DFT results

r²SCAN run on Ta2O5 (space group #59) finished: polycrystalline shear modulus in the Voigt-Reuss-Hill approximation = 63.97 GPa, VRH Young's modulus = 174.6 GPa, ν (Hill average) = 0.365, vL (polycrystal) = 6.296 km s⁻¹, transverse elastic wave velocity in the polycrystal = 2.903 km s⁻¹ [measured: Ta2O5 (amorphous): Young's modulus = 140 GPa (500 nm thick deposited film, nanoindentation); Ta2O5 (phase not stated): shear modulus = 58 GPa (effective C44 of textured sputtered film, surface acoustic waves), Poisson's ratio = 0.29 (film), longitudinal speed of sound = 4.8 km/s (textured polycrystalline sputtered film), transverse speed of sound = 2.6 km/s (textured sputtered film, surface acoustic waves)]
PET-OMAD-S (machine-learned potential) run on BiSe (space group #194) (remark: doubtful: it includes the strain energy of another functional's geometry) finished: ΔHf = -0.2 eV per atom [measured: BiSe (P-3m1): formation enthalpy = -48.1 kJ/mol, or -0.249 eV/atom (298.15 K, direct synthesis calorimetry)]
PBE+D3(BJ) run on CdI2-type HfSe2 finished: lowest q = 0 optical phonon frequency ν_opt (minus sign if imaginary) = 97.94 cm⁻¹
SevenNet-l3i5 (machine-learned potential) run on LiBaAs (space group #187), +2.4% biaxial strain in the (0001) plane finished: V/N = 29 Å³/atom
DFT-LDA run on SnC (space group #186) finished: electron effective mass m* = 0.08 m_e
MACE-MPA-0 (machine-learned potential) run on Os4GeSi3 (space group #146), +1.5% biaxial strain in the (11-20) plane finished: strain-induced change in total energy = 6.122 meV per atom, average in-plane normal stress (+ tensile, − compressive) = 4.724 GPa
GGA-PBE run on Pb2SnHgTe4 (space group #44) (remark: doubtful: it includes the strain energy of another functional's geometry) finished: ΔHf = -0.3 eV per atom
PET-OMat-S (machine-learned potential) run on CeOTe (space group P3m1), +1.6% biaxial strain in the (11-20) plane finished: V/N = 26 Å³/atom
GGA-PBE run on LiBaB3S6 (space group #9), +1% biaxial strain in the (001) plane finished: distance from boron to the furthest atom in its first coordination sphere = 1.837 Å, lattice strain perpendicular to the (001) planes = -1.233 %
PET-OMat-S+D3(BJ) (machine-learned potential) run on argutite (GeO2), +1.6% biaxial strain in the (001) plane finished: strain-induced change in total energy = 4.911 meV per atom, average in-plane normal stress (+ tensile, − compressive) = 4.890 GPa
GGA-PBEsol run on Ti3Mo3C4Si2 (space group #156), +1.6% biaxial strain in the (0001) plane finished: density of electronic states g(E) within roughly 0.4 eV on either side of the Fermi level = 0.495 states/eV per atom, strain-induced change in total energy = 5.584 meV per atom, average in-plane normal stress (+ tensile, − compressive) = 5.090 GPa
GLLB-SC run on MgCdTe2 (space group R3m), -1% biaxial strain in the (0001) plane finished: computed bandgap = 2.4 eV
GGA-PBEsol run on Al2ZrO5 (space group #63), +3% biaxial strain in the (001) plane, other dimensions held finished: directional harmonic mean hole mass ⟨1/mh*⟩⁻¹ = 1.082 m_e, strain-induced change in total energy = 24.87 meV per atom, average in-plane normal stress (+ tensile, − compressive) = 11.18 GPa
HSEsol run on Li2SnWO6 (space group #146) finished: computed Eg^dir = 4.142 eV
GGA-PBEsol run on hcp Lu, +3% biaxial strain in the (0001) plane finished: V/N = 29 Å³/atom [measured: unstrained Lu (P63/mmc): volume = 29.69 Å³/atom (diffraction)]
GGA-PBE run on BiInSb4Te9, freestanding sheet, +1.6% biaxial strain in its plane (remark: doubtful) finished: ionisation energy = 4.9 eV
DFT-LDA run on 2H-SnS2, -0.8% biaxial strain in the (0001) plane finished: electron effective mass m* = 0.36 m_e
LAK run on YFe2 (space group #194), +2.25% biaxial strain in the (0001) plane finished: density of electronic states g(E) within roughly 0.4 eV on either side of the Fermi level = 0.710 states/eV per atom, spin polarization near EF = -51.71 %, maximum spin magnetic moment on a single atom = 2.579 μB [measured: unstrained YFe2 (cubic, Fd-3m): ordered moment = 1.77 μB (for Fe, from net magnetization and neutron Y moment)]
PET-OMat-S (machine-learned potential) run on Cd3ZnTe2Se2 (space group #35), -0.5% biaxial strain in the (010) plane finished: strain-induced change in total energy = 0.350 meV per atom, average in-plane normal stress (+ tensile, − compressive) = -0.361 GPa
GGA-PBE run on FeCo2Ni (space group #123) finished: V/N = 11 Å³/atom
GGA-PBEsol run on Zr3Si3N8 (space group #166), +0.5% uniaxial strain along [11-20] finished: lattice constant a = 5.876 Å, lattice parameter c = 15.19 Å, calculated density = 5.135 g cm⁻³, mean nearest-neighbour distance = 1.968 Å, minimum distance from Zr to its nearest neighbors = 2.016 Å, distance from zirconium to the furthest atom in its first coordination sphere = 2.187 Å
DFT-LDA run on CuAu-ordered GaAlAs2 (space group #115) finished: calculated density = 4.619 g cm⁻³, mean nearest-neighbour distance = 2.432 Å, lattice constant a = 3.974 Å, lattice parameter c = 5.612 Å, d_min(Ga–any atom) = 2.432 Å
MACE-MPA-0 (machine-learned potential) run on Zr2TiC3 (space group #164) finished: V/N = 12 Å³/atom
PET-OMAD-S (machine-learned potential) run on AlB2-type NbB2 (space group P6/mmm), -2.4% biaxial strain in the (0001) plane (remark: without LO-TO splitting) finished: highest optical phonon frequency at Γ = 844 cm⁻¹
revPBE run on BaTi2HfO6 (space group #123) (remark: doubtful: it includes the strain energy of another functional's geometry) finished: ΔHf = -2.5 eV per atom
GGA-PBE run on MnSe2 (space group Pa-3), no spin finished: lattice constant a = 5.864 Å, calculated density = 7.013 g cm⁻³, mean nearest-neighbour distance = 2.425 Å
PET-OMAD-S (machine-learned potential) run on LiLaMo2O8 (space group #82), at 4 GPa finished: V/N = 13 Å³/atom
GGA-PBEsol run on PtSe2, sheet, -0.75% biaxial strain in its plane (remark: without LO-TO splitting) finished: highest optical phonon frequency at Γ = 232 cm⁻¹
GGA-PBEsol run on AlN (space group #225) finished: V/N = 8 Å³/atom [measured: AlN (P63mc): volume = 10.43 Å³/atom (diffraction)]
WC run on Hg3Zn3S5Se (space group #156), -1% biaxial strain in the (0001) plane finished: strain-induced change in total energy = 1.332 meV per atom, average in-plane normal stress (+ tensile, − compressive) = -0.940 GPa
r²SCAN run on Hg2MnAs2O9 (space group #108) finished: magnetic moment per atom = 0.2 μB/atom
GGA-PBEsol run on rock-salt CrN (space group #225) (remark: not the ground state) finished: magnetic moment per atom = 1.0 μB/atom